DFT results

With r²SCAN, we obtain for wurtz-stannite GaCd$_2$AgS$_4$ (ε$_{biax}$ = -1.5% in the (001) plane) a length of lattice vector a of 8.053 angstrom, a lattice parameter b of 6.824 angstrom, a c-axis length of 6.724 angstrom, a ρ$_{calc}$ of 4.770 g/cc, an average nearest-neighbour interatomic distance of 2.368 angstrom and a minimum first-shell distance around S of 2.273 angstrom. When GaCd2AgS4 (Pmn21) is measured, a = 8.139, b = 6.939, c = 6.601 Å (293 K, diffraction, on the paper's own axes). When unstrained GaCd2AgS4 (orthorhombic, Pmn21) is measured, the density is 4.7557 g/cm³ (X-ray density).
With r2SCAN+D3(BJ), we obtain for C$_4$Cl$_6$ [C2/m, #12] (remark: doubtful) a length of lattice vector a of 8.526 angstrom, a lattice parameter b of 11.02 angstrom and a lattice angle β of the conventional cell of 107.3 deg.
Calculations on CaBaN$_4$ [C2, #5] with r²SCAN yield a length of lattice vector a of 6.668 angstrom, a lattice parameter b of 4.159 angstrom, a c-axis length of 6.929 angstrom, a ρ$_{calc}$ of 4.158 g/cc, an average nearest-neighbour interatomic distance of 1.646 angstrom and a lattice angle β of the conventional cell of 104.0 deg.
With HSE06+D3, we obtain for orthorhombic HgO (ε$_{biax}$ = -0.8% in the (010) plane) a length of lattice vector a of 6.599 angstrom, a lattice parameter b of 5.767 angstrom, a c-axis length of 3.595 angstrom, a ρ$_{calc}$ of 10.51 g/cc, an average nearest-neighbour interatomic distance of 2.028 angstrom and a minimum first-shell distance around Hg of 2.028 angstrom. As measured, HgO (Pnma) has a = 6.613, b = 5.521, c = 3.522 Å (diffraction, on the paper's own axes). As measured, unstrained HgO (montroydite, orthorhombic, Pnma) has a density of 11.14 g/cm³.
Calculations on Gd2S3-type Y2O3 [Pnma] with HSE06 yield a length of lattice vector a of 5.951 angstrom, a lattice parameter b of 3.305 angstrom, a c-axis length of 12.93 angstrom, a ρ$_{calc}$ of 5.899 g/cc, an average nearest-neighbour interatomic distance of 2.257 angstrom and a minimum first-shell distance around O of 2.213 angstrom. As measured, Y2O3 (bcc, Ia-3) has a density of 5.03 g/cm³.
With r2SCAN+rVV10, we obtain for B3N2As [R32] a length of lattice vector a of 4.415 angstrom, a c-axis length of 28.29 angstrom, a ρ$_{calc}$ of 2.824 g/cc, an average nearest-neighbour interatomic distance of 1.547 angstrom, a minimum first-shell distance around N of 1.428 angstrom and a longest N bond length in the first coordination shell of 1.472 angstrom.
Calculations on TaP [Cmcm, #63] (ε$_{biax}$ = -1% in the (001) plane) with r²SCAN yield a length of lattice vector a of 3.159 angstrom, a lattice parameter b of 8.828 angstrom, a c-axis length of 4.354 angstrom, a ρ$_{calc}$ of 11.59 g/cc, an average nearest-neighbour interatomic distance of 2.487 angstrom and a minimum first-shell distance around P of 2.487 angstrom. As measured, unstrained TaP (I41md) has a density of 11.143 g/cm³ (X-ray).
With r²SCAN, we obtain for BiSn$_2$Pd$_8$ [C2/m, #12] (+1.6% axial strain in the [100] direction) a length of lattice vector a of 15.04 angstrom, a lattice parameter b of 4.053 angstrom, a c-axis length of 6.474 angstrom, a ρ$_{calc}$ of 11.48 g/cc, an average nearest-neighbour interatomic distance of 2.692 angstrom and a minimum first-shell distance around Sn of 2.665 angstrom.
With r2SCAN+rVV10, we obtain for CO$_2$ [P4$_2$/mnm, #136] (at 2 GPa) (remark: doubtful) a length of lattice vector a of 3.988 angstrom and a change in cell volume of -11.49 %.
With PBEsol, we obtain for Sn$_2$InNi$_9$ [P4/mmm, #123] a length of lattice vector a of 3.679 angstrom, a c-axis length of 11.03 angstrom, a ρ$_{calc}$ of 9.793 g/cc and an average nearest-neighbour interatomic distance of 2.590 angstrom.
Calculations on VNO$_2$F$_6$ [Cmmm, #65] (at 1 GPa) with HSE06+D3 yield a length of lattice vector a of 6.783 angstrom, a lattice parameter b of 6.707 angstrom, a c-axis length of 5.421 angstrom, a ρ$_{calc}$ of 2.840 g/cc, an average nearest-neighbour interatomic distance of 1.576 angstrom and a minimum first-shell distance around N of 1.121 angstrom.
Calculations on PbPdCl$_6$ [R-3m, #166] with r2SCAN+rVV10 yield a length of lattice vector a of 9.773 angstrom, a c-axis length of 7.391 angstrom, a ρ$_{calc}$ of 4.288 g/cc and an average nearest-neighbour interatomic distance of 2.404 angstrom.
Calculations on CH7B3O [P-1] with rVV10 yield a length of lattice vector a of 5.524 angstrom, a lattice parameter b of 5.562 angstrom, a c-axis length of 7.963 angstrom, a ρ$_{calc}$ of 0.989 g/cc and an average nearest-neighbour interatomic distance of 1.201 angstrom.
With r²SCAN, we obtain for CrB-type VB (-1.5% axial strain in the [010] direction) a length of lattice vector a of 3.044 angstrom, a lattice parameter b of 7.891 angstrom, a c-axis length of 2.962 angstrom, a ρ$_{calc}$ of 5.765 g/cc, an average nearest-neighbour interatomic distance of 2.006 angstrom and a minimum first-shell distance around V of 2.225 angstrom. When VB (Cmcm) is measured, a = 3.062, b = 8.05, c = 2.973 Å (295 K, diffraction, on the paper's own axes). When unstrained VB (orthorhombic, Cmcm) is measured, the density is 5.6 g/cm³ (theoretical density).
Calculations on GaAgS$_2$ [P3m1, #156] with r²SCAN yield a length of lattice vector a of 3.569 angstrom, a c-axis length of 6.846 angstrom, a ρ$_{calc}$ of 5.316 g/cc and an average nearest-neighbour interatomic distance of 2.444 angstrom. Experimentally, GaAgS2 (chalcopyrite, I-42d) has a density of 4.7 g/cm³ (298 K).
Calculations on low-temperature orthorhombic NiLa$_2$O$_4$ (at 2.5 GPa) with PBEsol yield a length of lattice vector a of 5.289 angstrom, a lattice parameter b of 12.72 angstrom, a c-axis length of 5.294 angstrom, a ρ$_{calc}$ of 7.468 g/cc, an average nearest-neighbour interatomic distance of 2.122 angstrom and a minimum first-shell distance around O of 1.871 angstrom. As measured, NiLa2O4 (Cmce) has a = 5.432, b = 12.488, c = 5.528 Å (diffraction, on the paper's own axes). As measured, NiLa2O4 (Fmmm) at ambient pressure has a density of 7.02 g/cm³ (powder, 298 K, from literature cell parameters, X-ray density).